Relaxed structures from a DFT study of Pd on As's site in As2Se3 (C2/m)

They can include metastable forms and reference structures, such as a clean host or a free molecule. Learned potentials proposed many of the starting structures, and made any amorphous part.

A periodic cell (As39PdSe60, charge -1), relaxed in r2SCAN+rVV10:
100
Lattice="-13.6814 0 -0.0324 -6.0329 9.333 -9.487 -6.0329 -9.333 -9.487" pbc="T T T"
Se -13.798 0 -18.687
As -16.165 0.005 -17.641
Se -18.516 0.002 -16.256
Se -21.891 0 -16.109
Se -11.66 -1.713 -15.891
Se -11.659 1.714 -15.89
Se -15.318 -1.876 -15.847
Se -15.316 1.877 -15.848
As -10.79 -3.724 -14.788
As -17.534 -1.855 -14.838
As -17.532 1.857 -14.839
As -10.787 3.723 -14.786
Pd -10.58 -0.002 -14.363
As -21.016 -1.849 -13.743
As -21.013 1.85 -13.748
As -14.079 -3.747 -13.6
As -13.955 -0.002 -13.591
As -14.081 3.744 -13.6
Se -16.339 -3.715 -12.761
Se -9.641 -1.769 -12.843
Se -16.26 0 -12.759
Se -9.638 1.764 -12.845
Se -16.339 3.716 -12.758
Se -9.519 -5.634 -12.645
Se -9.522 5.632 -12.645
Se -20.016 -3.666 -12.355
Se -20.012 -0.001 -12.363
Se -20.017 3.667 -12.362
Se -13.12 -5.629 -12.224
Se -13.106 -1.896 -12.162
Se -13.107 1.892 -12.163
Se -13.119 5.626 -12.226
As -8.697 -7.511 -10.815
As -15.639 -5.628 -10.789
As -15.564 -1.88 -10.829
As -8.771 -0.003 -10.794
As -15.563 1.876 -10.83
As -15.639 5.625 -10.791
As -8.697 7.508 -10.814
As -8.76 -3.806 -10.745
As -8.762 3.799 -10.742
Se -17.959 5.55 -9.85
Se -11.034 -7.487 -9.803
Se -17.957 -5.548 -9.846
Se -11.094 -3.772 -9.795
Se -17.928 -1.852 -9.826
Se -11.102 -0.002 -9.813
Se -17.931 1.847 -9.828
Se -11.096 3.772 -9.795
Se -11.036 7.489 -9.801
Se -14.705 -7.427 -9.234
Se -7.832 -5.535 -9.21
Se -14.725 -3.744 -9.221
Se -7.904 -1.846 -9.19
Se -14.696 -0.001 -9.217
Se -7.905 1.845 -9.191
Se -14.727 3.743 -9.224
Se -7.834 5.535 -9.209
Se -14.706 7.424 -9.234
As -17.114 -3.763 -8.271
As -17.117 3.764 -8.273
As -10.207 -5.622 -8.162
As -10.239 -1.866 -8.172
As -17.047 0.002 -8.206
As -10.24 1.869 -8.171
As -10.209 5.63 -8.163
As -16.994 -7.584 -7.998
As -16.99 7.58 -8
Se -12.571 -5.628 -6.754
Se -5.814 -3.759 -6.759
Se -5.825 0.002 -6.785
Se -5.816 3.76 -6.76
Se -12.573 5.631 -6.755
Se -12.659 -1.878 -6.742
Se -12.658 1.878 -6.743
Se -16.205 -5.582 -6.325
Se -9.399 -3.716 -6.33
Se -16.28 -1.856 -6.306
Se -9.44 0.001 -6.347
Se -16.28 1.861 -6.308
Se -9.402 3.716 -6.328
Se -16.209 5.582 -6.325
As -11.615 -3.732 -5.356
As -4.845 -1.882 -5.408
As -11.659 -0.001 -5.37
As -4.846 1.884 -5.41
As -11.619 3.735 -5.356
As -14.971 -3.734 -4.19
As -14.934 -0.001 -4.179
As -14.967 3.732 -4.183
As -8.095 -1.861 -4.105
As -8.096 1.859 -4.102
Se -10.356 -1.864 -3.23
Se -10.357 1.861 -3.227
Se -3.467 0 -3.122
Se -13.911 -1.869 -2.819
Se -13.909 1.869 -2.817
Se -7.096 -0.002 -2.734
As -9.587 0 -1.265
Se -11.887 0.002 -0.237

A periodic cell (As39PdSe60, charge +1), relaxed in r2SCAN+rVV10:
100
Lattice="-13.6814 0 -0.0324 -6.0329 9.333 -9.487 -6.0329 -9.333 -9.487" pbc="T T T"
Se -14.034 -0.004 -18.493
As -16.353 0.006 -17.798
Se -18.931 0.118 -16.345
Se -11.504 -1.72 -15.973
Se -11.543 1.731 -15.972
Se -15.424 -1.883 -15.859
Se -15.677 1.827 -15.81
Se -21.294 0.04 -15.656
As -17.942 1.946 -14.933
As -10.65 -3.721 -14.766
As -10.731 3.772 -14.741
As -17.441 -2.157 -14.578
Pd -10.405 0.011 -14.512
As -20.784 -1.715 -13.795
As -14.077 -3.692 -13.731
As -20.831 1.91 -13.653
As -14.103 0.01 -13.649
As -14.165 3.695 -13.636
Se -9.44 -1.727 -13.017
Se -16.411 -3.753 -12.91
Se -9.517 1.754 -12.936
Se -16.342 0.005 -12.678
Se -9.417 -5.668 -12.635
Se -16.374 3.714 -12.649
Se -9.472 5.671 -12.626
Se -13.216 -5.525 -12.274
Se -13.108 -1.871 -12.328
Se -19.896 0.059 -12.253
Se -13.109 1.86 -12.279
Se -13.168 5.565 -12.264
Se -19.905 -3.853 -12.084
Se -19.958 3.835 -12.089
As -8.749 -7.473 -10.842
As -15.606 -1.803 -10.803
As -8.7 -0.001 -10.807
As -15.599 1.931 -10.839
As -15.482 5.64 -10.825
As -8.771 7.466 -10.802
As -15.505 -5.667 -10.724
As -8.609 -3.791 -10.734
As -8.701 3.778 -10.715
Se -11.072 -7.452 -9.942
Se -11.073 -0.038 -9.894
Se -11.087 7.427 -9.914
Se -11.084 -3.714 -9.824
Se -17.913 -1.909 -9.842
Se -17.899 1.944 -9.836
Se -11.116 3.696 -9.785
Se -17.939 -5.76 -9.612
Se -17.871 5.756 -9.65
Se -14.559 -7.421 -9.34
Se -14.54 7.495 -9.319
Se -14.696 -3.774 -9.175
Se -7.847 -1.839 -9.204
Se -14.723 -0.052 -9.215
Se -7.868 1.829 -9.218
Se -14.644 3.751 -9.208
Se -7.889 -5.532 -9.133
Se -7.891 5.508 -9.148
As -10.275 -5.567 -8.182
As -10.252 -1.891 -8.249
As -17.059 0.022 -8.203
As -10.269 1.843 -8.234
As -17.098 -7.467 -8.083
As -17.009 -3.722 -8.129
As -16.965 3.755 -8.142
As -10.265 5.551 -8.132
As -16.967 7.467 -8.132
Se -12.738 -5.494 -6.828
Se -12.651 -1.855 -6.789
Se -5.831 0.023 -6.795
Se -12.636 1.783 -6.794
Se -5.795 -3.747 -6.713
Se -5.73 3.784 -6.742
Se -12.596 5.528 -6.622
Se -9.46 -3.762 -6.362
Se -16.284 -1.825 -6.364
Se -16.251 1.823 -6.383
Se -9.412 3.686 -6.415
Se -9.387 -0.019 -6.299
Se -16.083 5.513 -6.29
Se -16.168 -5.504 -6.247
As -11.696 -3.693 -5.412
As -4.848 -1.848 -5.412
As -11.615 -0.029 -5.368
As -4.818 1.885 -5.422
As -11.624 3.596 -5.374
As -8.139 -1.862 -4.194
As -8.16 1.864 -4.203
As -14.844 -3.704 -4.041
As -14.783 -0.014 -4.042
As -14.764 3.718 -4.02
Se -10.353 1.854 -3.255
Se -10.334 -1.89 -3.224
Se -3.392 0 -3.128
Se -7.129 0.009 -2.819
Se -13.849 -1.841 -2.656
Se -13.831 1.797 -2.654
As -9.455 -0.001 -1.321
Se -11.856 -0.005 -0.164

A periodic cell (As39PdSe60, charge -3), relaxed in r2SCAN+rVV10:
100
Lattice="-13.6814 0 -0.0324 -6.0329 9.333 -9.487 -6.0329 -9.333 -9.487" pbc="T T T"
Se -13.853 -0.001 -18.639
As -16.202 0.001 -17.694
Se -18.664 -0.002 -16.29
Se -11.845 -2.011 -16.195
Se -11.847 2.009 -16.19
Se -15.417 -1.845 -15.87
Se -22.379 0 -15.887
Se -15.417 1.839 -15.862
As -10.899 -3.786 -14.884
As -17.649 -1.863 -14.918
As -17.649 1.861 -14.914
As -10.901 3.786 -14.885
Pd -11.05 -0.004 -14.766
As -13.266 -0.002 -13.889
As -20.996 -1.859 -13.671
As -20.997 1.854 -13.673
As -14.057 -3.711 -13.636
As -14.071 3.711 -13.647
Se -9.476 -5.609 -12.652
Se -16.31 -3.683 -12.746
Se -9.551 -1.821 -12.69
Se -9.553 1.816 -12.692
Se -16.318 3.682 -12.749
Se -9.48 5.607 -12.652
Se -16.377 -0.006 -12.601
Se -13.095 -5.589 -12.27
Se -19.955 -3.688 -12.302
Se -19.986 -0.001 -12.276
Se -19.957 3.684 -12.307
Se -13.102 5.587 -12.279
Se -13.014 -1.865 -12.243
Se -13.022 1.863 -12.248
As -15.578 -1.739 -11.024
As -15.574 1.732 -11.032
As -8.716 -0.003 -10.875
As -8.674 -7.461 -10.804
As -8.736 -3.72 -10.82
As -8.739 3.713 -10.823
As -8.679 7.458 -10.809
As -15.564 -5.59 -10.727
As -15.564 5.589 -10.729
Se -11.023 -7.454 -9.855
Se -17.902 -5.511 -9.85
Se -17.903 5.51 -9.855
Se -11.024 7.456 -9.86
Se -11.05 -3.73 -9.832
Se -17.864 -1.853 -9.825
Se -11.058 -0.004 -9.815
Se -17.866 1.848 -9.823
Se -11.053 3.727 -9.837
Se -14.654 0.001 -9.262
Se -14.733 -7.498 -9.19
Se -7.827 -5.57 -9.179
Se -14.662 -3.813 -9.175
Se -7.846 -1.864 -9.186
Se -7.848 1.863 -9.186
Se -14.663 3.813 -9.182
Se -7.83 5.57 -9.181
Se -14.73 7.496 -9.194
As -16.985 -3.728 -8.268
As -16.95 0.005 -8.266
As -16.987 3.729 -8.272
As -10.151 -5.615 -8.191
As -10.17 -1.855 -8.212
As -10.171 1.864 -8.213
As -10.151 5.62 -8.193
As -17.105 -7.521 -8.039
As -17.105 7.523 -8.037
Se -12.625 -5.614 -6.762
Se -5.794 -3.645 -6.764
Se -5.771 0 -6.758
Se -5.794 3.648 -6.761
Se -12.628 5.617 -6.762
Se -12.616 -1.87 -6.713
Se -12.618 1.873 -6.713
Se -16.262 -5.622 -6.287
Se -9.373 -3.754 -6.322
Se -16.189 -1.867 -6.29
Se -9.369 0.003 -6.35
Se -16.19 1.867 -6.295
Se -9.377 3.755 -6.333
Se -16.261 5.624 -6.288
As -11.599 -3.732 -5.367
As -4.775 -1.844 -5.39
As -4.775 1.845 -5.392
As -11.6 3.735 -5.371
As -11.565 0.002 -5.328
As -14.92 -3.739 -4.177
As -14.91 -0.003 -4.185
As -14.914 3.736 -4.171
As -8.108 -1.87 -4.129
As -8.101 1.87 -4.125
Se -10.353 -1.887 -3.262
Se -10.349 1.891 -3.263
Se -3.43 0 -3.15
Se -13.881 -1.884 -2.807
Se -13.879 1.881 -2.803
Se -7.114 -0.001 -2.746
As -9.608 -0.002 -1.244
Se -11.939 0 -0.271

A periodic cell (As39PdSe60, charge -1), relaxed in r2SCAN+rVV10:
100
Lattice="-13.6814 0 -0.0324 -6.0329 9.333 -9.487 -6.0329 -9.333 -9.487" pbc="T T T"
Se -13.866 0.006 -18.62
As -16.215 0.01 -17.616
Se -18.624 0.009 -16.228
Se -11.742 -1.786 -15.96
Se -11.735 1.789 -15.975
Se -22.15 0 -15.909
Se -15.398 -1.837 -15.813
Se -15.401 1.842 -15.818
As -10.841 -3.763 -14.795
As -17.614 -1.848 -14.828
As -17.627 1.861 -14.849
As -10.856 3.782 -14.792
Pd -10.675 0.006 -14.438
As -21.024 -1.85 -13.707
As -13.089 -0.003 -13.652
As -21.047 1.848 -13.727
As -14.043 -3.702 -13.555
As -14.039 3.692 -13.544
Se -9.669 -1.763 -12.843
Se -9.681 1.77 -12.841
Se -16.311 -3.688 -12.725
Se -16.307 3.694 -12.713
Se -9.542 -5.635 -12.612
Se -16.311 0.005 -12.617
Se -9.547 5.647 -12.612
Se -20.038 -3.675 -12.294
Se -20.064 0.007 -12.305
Se -20.053 3.673 -12.302
Se -13.121 -5.603 -12.215
Se -13.126 5.608 -12.211
Se -13 -1.911 -12.082
Se -13.009 1.909 -12.061
As -15.644 -1.74 -10.955
As -15.64 1.743 -10.958
As -8.741 -7.5 -10.779
As -8.783 0.007 -10.769
As -8.744 7.499 -10.781
As -15.595 -5.578 -10.71
As -8.805 -3.791 -10.704
As -8.811 3.796 -10.699
As -15.585 5.573 -10.72
Se -11.066 -7.473 -9.78
Se -17.933 -5.559 -9.82
Se -17.93 -1.859 -9.84
Se -11.132 0 -9.751
Se -17.928 1.873 -9.829
Se -17.926 5.562 -9.81
Se -11.067 7.475 -9.776
Se -11.122 -3.775 -9.739
Se -11.122 3.776 -9.734
Se -14.719 -7.481 -9.202
Se -7.848 -5.51 -9.172
Se -7.919 -1.829 -9.178
Se -14.745 0.006 -9.201
Se -7.921 1.846 -9.175
Se -7.856 5.523 -9.176
Se -14.726 7.486 -9.196
Se -14.734 -3.803 -9.14
Se -14.722 3.813 -9.147
As -17.067 -3.718 -8.268
As -17.054 3.726 -8.252
As -17.052 0.009 -8.214
As -10.218 -5.632 -8.106
As -10.261 -1.858 -8.131
As -10.266 1.878 -8.129
As -10.218 5.656 -8.1
As -17.028 7.526 -8.055
As -17.018 -7.538 -8.032
Se -5.872 0.005 -6.772
Se -5.847 3.744 -6.757
Se -12.612 -5.627 -6.745
Se -5.856 -3.729 -6.741
Se -12.659 -1.87 -6.684
Se -12.656 1.887 -6.676
Se -12.61 5.643 -6.717
Se -16.268 -5.567 -6.274
Se -9.42 -3.743 -6.297
Se -16.302 -1.85 -6.314
Se -9.431 0.002 -6.321
Se -16.297 1.852 -6.318
Se -9.414 3.741 -6.297
Se -16.258 5.577 -6.292
As -4.871 -1.857 -5.413
As -4.872 1.876 -5.423
As -11.633 -3.727 -5.327
As -11.622 0.007 -5.29
As -11.623 3.743 -5.314
As -14.988 -3.743 -4.133
As -8.125 -1.874 -4.097
As -14.928 -0.004 -4.113
As -8.127 1.877 -4.093
As -14.981 3.736 -4.127
Se -10.368 -1.872 -3.226
Se -10.371 1.878 -3.221
Se -3.477 0.007 -3.083
Se -13.929 -1.866 -2.751
Se -13.926 1.866 -2.751
Se -7.14 0.003 -2.723
As -9.598 0.002 -1.279
Se -11.903 0.006 -0.228

A periodic cell (As39PdSe60, charge -3), relaxed in r2SCAN+rVV10:
100
Lattice="-13.6814 0 -0.0324 -6.0329 9.333 -9.487 -6.0329 -9.333 -9.487" pbc="T T T"
Se -13.891 -0.001 -18.639
As -16.245 0.001 -17.686
Se -18.697 -0.007 -16.3
Se -11.857 -1.996 -16.185
Se -11.863 1.992 -16.19
Se -15.46 -1.857 -15.873
Se -22.385 -0.011 -15.88
Se -15.459 1.831 -15.871
As -10.938 -3.795 -14.892
As -17.686 -1.874 -14.92
As -17.689 1.862 -14.923
As -10.94 3.779 -14.885
Pd -11.043 -0.003 -14.742
As -13.265 -0.023 -13.867
As -21.047 -1.874 -13.688
As -21.041 1.851 -13.685
As -14.089 -3.727 -13.619
As -14.093 3.696 -13.629
Se -16.337 -3.689 -12.742
Se -9.597 -1.821 -12.7
Se -9.595 1.807 -12.701
Se -16.338 3.669 -12.746
Se -9.501 5.611 -12.652
Se -9.512 -5.625 -12.65
Se -16.408 -0.007 -12.591
Se -13.121 -5.602 -12.255
Se -20.001 -3.699 -12.307
Se -20.031 -0.012 -12.289
Se -19.993 3.682 -12.31
Se -13.125 5.578 -12.265
Se -13.044 -1.883 -12.222
Se -13.056 1.848 -12.224
As -15.624 -1.746 -11.017
As -15.616 1.72 -11.023
As -8.756 -0.007 -10.898
As -8.718 -7.471 -10.799
As -8.78 -3.728 -10.821
As -8.78 3.71 -10.822
As -8.72 7.462 -10.807
As -15.584 -5.608 -10.709
As -15.588 5.581 -10.714
Se -11.062 -7.461 -9.852
Se -11.057 7.448 -9.859
Se -17.924 -5.542 -9.842
Se -11.093 -3.743 -9.824
Se -17.899 -1.87 -9.833
Se -11.1 -0.011 -9.814
Se -17.904 1.851 -9.831
Se -11.087 3.721 -9.838
Se -17.928 5.513 -9.848
Se -14.749 -7.499 -9.186
Se -7.866 -5.566 -9.187
Se -14.701 -3.819 -9.159
Se -7.887 -1.866 -9.2
Se -14.693 -0.006 -9.246
Se -7.889 1.854 -9.194
Se -14.697 3.811 -9.165
Se -7.873 5.559 -9.187
Se -14.749 7.486 -9.194
As -17.023 -3.721 -8.268
As -16.982 -0.004 -8.251
As -17.029 3.71 -8.284
As -10.191 -5.613 -8.184
As -10.207 -1.855 -8.219
As -10.205 1.854 -8.219
As -10.186 5.612 -8.192
As -17.129 -7.523 -8.035
As -17.125 7.521 -8.029
Se -12.663 -5.62 -6.771
Se -5.838 -3.654 -6.757
Se -5.823 -0.01 -6.773
Se -5.838 3.641 -6.781
Se -12.668 5.611 -6.765
Se -12.657 -1.872 -6.721
Se -12.66 1.865 -6.719
Se -9.408 -0.005 -6.368
Se -16.301 -5.621 -6.282
Se -9.414 -3.756 -6.331
Se -16.242 -1.869 -6.321
Se -16.25 1.845 -6.319
Se -9.42 3.739 -6.335
Se -16.304 5.601 -6.279
As -11.632 -3.733 -5.378
As -4.821 -1.845 -5.411
As -4.832 1.84 -5.418
As -11.636 3.728 -5.377
As -11.603 -0.001 -5.345
As -14.937 -3.745 -4.158
As -14.952 3.729 -4.158
As -8.12 -1.878 -4.115
As -14.914 -0.005 -4.14
As -8.124 1.859 -4.111
Se -10.362 -1.892 -3.255
Se -10.365 1.878 -3.253
Se -3.449 -0.005 -3.139
Se -13.9 -1.887 -2.781
Se -13.906 1.875 -2.778
Se -7.134 -0.008 -2.729
As -9.628 -0.014 -1.244
Se -11.961 -0.012 -0.258

A periodic cell (As19PdSe30, charge -3), relaxed in r2SCAN+rVV10:
50
Lattice="-0.8078 0 9.4708 6.8407 -9.333 0.0162 6.8407 9.333 0.0162" pbc="T T T"
Se 12.041 0.02 0.254
Se 4.92 1.867 0.335
Se 5.012 5.573 0.325
Se 4.996 -5.543 0.35
Se 4.823 -1.799 0.457
As 9.487 3.806 1.225
As 9.51 -3.803 1.263
As 2.398 1.884 1.329
As 2.407 -1.869 1.353
As 9.664 0.017 1.461
Se 7.349 0.016 2.685
Se 7.029 3.665 2.735
Se 6.956 -7.382 2.766
Se 7.095 -3.644 2.815
Se 6.817 7.408 2.776
Pd 1.806 -0.1 3.012
Se 3.266 -3.627 3.126
Se 10.372 1.974 3.247
Se 3.352 3.64 3.171
Se 10.416 -1.905 3.278
Se 4.177 0.015 3.406
As 7.827 5.644 4.04
As 7.933 -5.626 4.088
As 8.16 1.922 4.119
As 8.216 -1.884 4.186
As 4.705 -1.809 5.249
As 4.698 1.681 5.175
As 11.702 0.025 5.391
As 4.918 5.55 5.523
As 4.999 -5.501 5.56
Se 9.466 -3.734 6.277
Se 2.516 -1.844 6.279
Se 9.486 0.035 6.317
Se 2.557 1.828 6.267
Se 9.532 3.809 6.288
Se 5.808 -0.065 6.583
Se 5.853 -7.457 6.811
Se 5.824 7.531 6.77
Se 5.854 -3.745 6.971
Se 5.789 3.843 6.967
As 3.327 -3.645 8.119
As 3.432 3.639 8.094
As 10.251 -1.855 8.236
As 3.278 0.016 8.224
As 10.266 1.868 8.244
Se 0.94 0.05 8.972
Se 7.784 5.483 9.058
Se 7.775 -5.53 9.194
Se 7.908 1.767 9.223
Se 7.905 -1.791 9.257

A periodic cell (As19PdSe30, charge +1), relaxed in HSE06:
50
Lattice="-0.8078 0 9.4708 6.8407 -9.333 0.0162 6.8407 9.333 0.0162" pbc="T T T"
Se 5.052 1.813 0.108
Se 5.07 -1.775 0.185
Se 4.938 -5.403 0.323
Se 11.629 -0.048 0.392
Se 4.885 5.412 0.376
As 9.316 0.051 1.043
As 2.469 -1.782 1.41
As 2.426 1.775 1.406
As 9.499 -3.893 1.529
As 9.496 3.874 1.482
Se 6.975 0.107 2.682
Se 7.025 3.867 2.745
Se 7.256 -7.681 2.982
Se 7.067 -3.848 3.014
Se 7.251 7.588 2.974
Se 3.418 -3.829 3.226
Se 10.243 -1.894 3.186
Se 10.099 1.843 3.192
Se 3.427 3.762 3.197
Se 4.665 0.113 3.267
As 7.887 1.973 4.047
As 8.058 5.604 4.199
As 8.111 -5.712 4.264
As 8.254 -2.218 4.412
Pd 1.567 -0.055 4.392
As 4.949 -1.785 5.233
As 4.928 1.712 5.237
As 4.808 -5.61 5.424
As 11.688 0.053 5.351
As 4.77 5.671 5.362
Se 2.612 -1.787 5.815
Se 2.597 1.684 5.807
Se 9.309 -3.679 6.168
Se 9.41 3.656 6.32
Se 9.476 0.028 6.356
Se 5.794 7.534 6.62
Se 5.822 -7.468 6.694
Se 5.732 -0.042 6.773
Se 5.623 -3.798 6.886
Se 5.552 3.976 6.931
As 10.071 -1.74 8.147
As 10.077 1.968 8.072
As 3.369 -0.016 8.21
As 3.393 -3.647 8.264
As 3.388 3.679 8.278
Se 7.819 -1.846 9.027
Se 7.836 1.927 9.005
Se 0.864 -0.029 9.299
Se 7.691 -5.817 9.487
Se 7.744 5.81 9.455

A periodic cell (As19PdSe30, charge -1), relaxed in HSE06:
50
Lattice="-0.8078 0 9.4708 6.8407 -9.333 0.0162 6.8407 9.333 0.0162" pbc="T T T"
Se 5.011 -5.514 0.212
Se 4.885 -1.895 0.245
Se 11.945 0.001 0.201
Se 4.885 1.899 0.245
Se 5.011 5.52 0.211
As 9.423 -3.725 1.279
As 9.424 3.73 1.28
As 9.595 0.001 1.379
As 2.663 -1.733 1.59
As 2.664 1.735 1.592
Se 7.197 -3.718 2.719
Se 7.288 0.002 2.671
Se 7.196 3.722 2.719
Se 3.903 0.002 2.827
Se 7.262 -7.639 3.134
Se 7.261 7.642 3.134
Se 3.486 -3.71 3.204
Se 10.4 -1.859 3.205
Se 10.399 1.862 3.207
Se 3.487 3.712 3.205
As 8.201 -1.878 4.09
As 8.199 1.882 4.09
As 8.146 -5.612 4.218
As 8.145 5.615 4.217
Pd 1.467 0.001 4.644
As 4.645 -1.823 5.329
As 4.641 1.827 5.328
As 4.744 -5.574 5.362
As 11.683 0.003 5.413
As 4.743 5.576 5.36
Se 2.342 -1.79 6.133
Se 2.34 1.793 6.134
Se 9.377 -3.667 6.217
Se 9.377 3.671 6.22
Se 9.463 0.003 6.324
Se 5.655 -3.623 6.638
Se 5.654 3.626 6.635
Se 5.625 0.003 6.677
Se 5.737 -7.424 6.756
Se 5.735 7.429 6.754
As 10.194 -1.836 8.159
As 10.192 1.838 8.159
As 3.187 -3.762 8.274
As 3.165 0 8.315
As 3.186 3.763 8.276
Se 7.76 -5.468 9.231
Se 7.862 -1.814 9.246
Se 7.864 1.816 9.243
Se 7.76 5.47 9.231
Se 0.929 0.001 9.32

A periodic cell (As19PdSe30, charge -3), relaxed in HSE06 with forces of up to 0.16 eV/Å left:
50
Lattice="-0.8078 0 9.4708 6.8407 -9.333 0.0162 6.8407 9.333 0.0162" pbc="T T T"
Se 12.057 0.003 0.187
Se 5.136 -5.446 0.311
Se 5.135 5.454 0.31
Se 4.861 -1.811 0.423
Se 4.86 1.819 0.422
As 9.711 -3.747 1.204
As 9.799 0.003 1.191
As 9.712 3.755 1.209
As 2.564 -1.797 1.496
As 2.565 1.804 1.497
Se 6.887 -7.082 2.748
Se 6.89 7.088 2.75
Se 7.33 0.002 2.805
Se 7.21 -3.541 2.853
Se 7.212 3.549 2.852
Se 2.978 0.004 3.163
Se 3.428 -3.64 3.271
Se 10.576 -1.902 3.303
Se 10.574 1.905 3.306
Se 3.428 3.645 3.273
Pd 0.403 0.004 3.658
As 8.018 -5.487 4.119
As 8.019 5.493 4.122
As 8.323 -1.798 4.16
As 8.322 1.803 4.16
As 11.982 0.004 4.802
As 4.883 -5.569 5.36
As 4.885 5.572 5.358
As 4.702 -1.823 5.491
As 4.698 1.827 5.489
Se 9.52 -3.722 6.302
Se 9.518 3.726 6.306
Se 2.479 -1.848 6.361
Se 2.477 1.853 6.363
Se 9.308 0.002 6.512
Se 5.814 -7.471 6.572
Se 5.816 7.475 6.571
Se 5.788 3.62 6.75
Se 5.789 -3.616 6.753
Se 5.654 0.004 6.875
As 10.332 -1.748 7.924
As 10.329 1.753 7.925
As 3.355 -3.679 8.256
As 3.166 0.001 8.261
As 3.354 3.684 8.253
Se 7.9 -5.403 9.138
Se 7.9 5.406 9.143
Se 8.053 -1.829 9.233
Se 0.885 0.001 9.246
Se 8.053 1.834 9.234

A periodic cell (As19PdSe30, charge -2, net moment 1 μB), relaxed in HSE06:
50
Lattice="-0.8078 0 9.4708 6.8407 -9.333 0.0162 6.8407 9.333 0.0162" pbc="T T T"
Se 12.152 0.003 0.101
Se 5.088 -5.571 0.254
Se 5.085 5.58 0.255
Se 4.819 -1.836 0.558
Se 4.817 1.836 0.564
As 9.608 -3.646 1.032
As 9.783 0.002 1.007
As 9.609 3.656 1.032
As 2.49 -1.835 1.619
As 2.499 1.842 1.619
Se 6.836 -7.041 2.749
Se 6.841 7.048 2.748
Se 7.303 0.001 2.846
Se 7.169 -3.512 2.86
Se 7.175 3.519 2.863
Se 3.368 -3.673 3.259
Se 10.503 -1.934 3.347
Se 2.739 0.005 3.315
Se 10.501 1.942 3.342
Se 3.368 3.675 3.255
Pd 0.195 0.004 3.662
As 7.971 -5.464 4.131
As 7.973 5.47 4.136
As 8.212 -1.789 4.22
As 8.212 1.792 4.224
As 11.463 -0.002 4.515
As 5.071 -5.406 5.47
As 4.731 -1.771 5.477
As 4.732 1.776 5.476
As 5.08 5.415 5.473
Se 9.716 0.002 6.205
Se 9.668 -3.825 6.283
Se 9.658 3.823 6.281
Se 2.511 -1.851 6.407
Se 2.512 1.858 6.407
Se 5.94 -7.241 6.771
Se 5.846 -3.473 6.812
Se 5.747 0.003 6.823
Se 5.848 3.478 6.812
Se 5.949 7.242 6.783
As 10.633 1.933 7.947
As 10.64 -1.922 7.954
As 3.279 3.615 8.146
As 3.283 -3.607 8.154
As 3.202 0.001 8.517
Se 7.86 -5.394 9.076
Se 7.996 -1.753 9.11
Se 7.993 1.758 9.115
Se 7.856 5.405 9.082
Se 0.904 -0.002 9.285

A periodic cell (As19PdSe30, net moment 1 μB), relaxed in HSE06:
50
Lattice="-0.8078 0 9.4708 6.8407 -9.333 0.0162 6.8407 9.333 0.0162" pbc="T T T"
Se 4.998 -5.509 0.238
Se 4.998 5.515 0.237
Se 4.927 -1.857 0.286
Se 11.858 0.001 0.26
Se 4.928 1.862 0.285
As 9.457 -3.736 1.329
As 9.551 0.001 1.329
As 9.457 3.741 1.33
As 2.654 -1.791 1.501
As 2.655 1.794 1.503
Se 7.162 -3.757 2.709
Se 7.163 0.001 2.669
Se 7.16 3.761 2.708
Se 3.669 0.001 2.987
Se 7.265 -7.638 3.109
Se 7.263 7.641 3.11
Se 3.483 -3.728 3.186
Se 10.31 -1.849 3.207
Se 10.307 1.852 3.208
Se 3.486 3.73 3.187
As 8.09 -1.87 4.052
As 8.087 1.872 4.051
As 8.139 -5.604 4.19
As 8.137 5.607 4.19
Pd 1.586 0.002 4.567
As 4.755 -5.594 5.381
As 4.785 -1.836 5.352
As 11.623 0.002 5.407
As 4.781 1.84 5.351
As 4.753 5.598 5.38
Se 2.465 -1.796 6.082
Se 2.464 1.8 6.084
Se 9.384 -3.684 6.261
Se 9.413 0.003 6.337
Se 9.387 3.688 6.264
Se 5.751 -7.454 6.732
Se 5.696 -3.659 6.689
Se 5.712 0.003 6.726
Se 5.693 3.663 6.686
Se 5.752 7.459 6.732
As 10.15 -1.847 8.154
As 10.15 1.849 8.156
As 3.208 -3.761 8.272
As 3.229 0 8.31
As 3.209 3.761 8.276
Se 7.79 -5.515 9.249
Se 7.859 -1.852 9.208
Se 7.86 1.854 9.206
Se 7.789 5.516 9.248
Se 0.958 0.001 9.281

A periodic cell (As19PdSe30, charge +1), relaxed in DD-RSH-CAM with forces of up to 0.10 eV/Å left:
50
Lattice="-0.8078 0 9.4708 6.8407 -9.333 0.0162 6.8407 9.333 0.0162" pbc="T T T"
Se 5.013 -1.82 0.173
Se 5.01 1.831 0.167
Se 4.934 -5.474 0.284
Se 11.676 -0.005 0.337
Se 4.927 5.483 0.289
As 9.39 0.009 1.127
As 2.554 -1.832 1.434
As 2.549 1.833 1.438
As 9.455 -3.775 1.475
As 9.455 3.781 1.467
Se 7.099 -3.804 2.839
Se 7.014 0.011 2.767
Se 7.083 3.818 2.798
Se 7.285 -7.624 2.976
Se 7.281 7.613 2.977
Se 4.699 0.019 3.12
Se 3.483 -3.802 3.201
Se 10.198 -1.835 3.165
Se 10.163 1.832 3.17
Se 3.488 3.796 3.198
As 8.159 -5.678 4.243
As 8.009 2.023 4.19
As 8.149 5.665 4.235
As 8.083 -2.06 4.251
Pd 1.549 -0.006 4.41
As 4.884 -1.778 5.232
As 4.882 1.778 5.232
As 4.783 -5.614 5.414
As 11.658 0.007 5.424
As 4.777 5.624 5.401
Se 2.543 -1.756 5.867
Se 2.541 1.747 5.863
Se 9.338 -3.664 6.218
Se 9.356 3.665 6.245
Se 9.415 0.007 6.32
Se 5.729 0 6.717
Se 5.755 7.482 6.746
Se 5.763 -7.474 6.755
Se 5.61 -3.79 6.846
Se 5.597 3.817 6.848
As 10.058 -1.871 8.124
As 10.064 1.896 8.117
As 3.322 -3.698 8.249
As 3.287 -0.001 8.233
As 3.319 3.697 8.261
Se 7.788 -1.919 9.102
Se 7.793 1.927 9.095
Se 0.931 -0.002 9.317
Se 7.755 5.778 9.445
Se 7.75 -5.777 9.454
